Simulation summary

SnSSe in P3m1, two-dimensional structure, 3-layer
functional: PBE0@PBE
calculated E<sub>gap</sub>: 2.03 eV
lab value: SnSSe (alloy, P-3m1): band gap 1.59 eV (nanostructure, diffuse reflectance)

A15 Ti3Ir in Pm-3n
functional: revTPSS
density of states within about 0.4 eV of the Fermi energy: 1.293 states/eV per atom

gahnite (ZnAl<sub>2</sub>O<sub>4</sub>), lithium atom occupying a zinc lattice site (Li<sub>Zn</sub>), 1 in every 4 substituted
functional: PBE+D3
remark: doubtful: it includes the strain energy of another functional's geometry
energy of substitution: 0.85 eV

ordered Hf<sub>0.4</sub>Ti<sub>0.6</sub>N in I4/mmm, oxygen atom occupying a nitrogen lattice site (O<sub>N</sub>) (next to 6 Ti), x_O = 20%
functional: PBEsol
density of states within about 0.4 eV of the Fermi energy: 0.418 states/eV per atom

NdB6 in Pm-3m, neutral B vacancy, 28-atom cell
functional: PBEsol
remark: doubtful
density of states within about 0.4 eV of the Fermi energy: 0.900 states/eV per atom

BaNiS<sub>2</sub>(0 0 1) surface in P4/nmm, 8.8-Å-thick slab
functional: PET-OMat-S (machine-learned potential)
E<sub>surf</sub>: 0.23 J/m²

HgZnSe2 in R3m, neutral Hg-on-Zn antisite, 28-atom cell
functional: r²SCAN
average nearest-neighbor outward relaxation at the defect site: 0.180 Å
largest displacement magnitude among host-lattice atoms: 0.181 Å

Cd<sub>3</sub>S<sub>2</sub>Se(1 0 0) surface in Imm2, 8.4-Å-thick slab
functional: r²SCAN
E<sub>vac</sub> − E<sub>CBM</sub>: 4.19 eV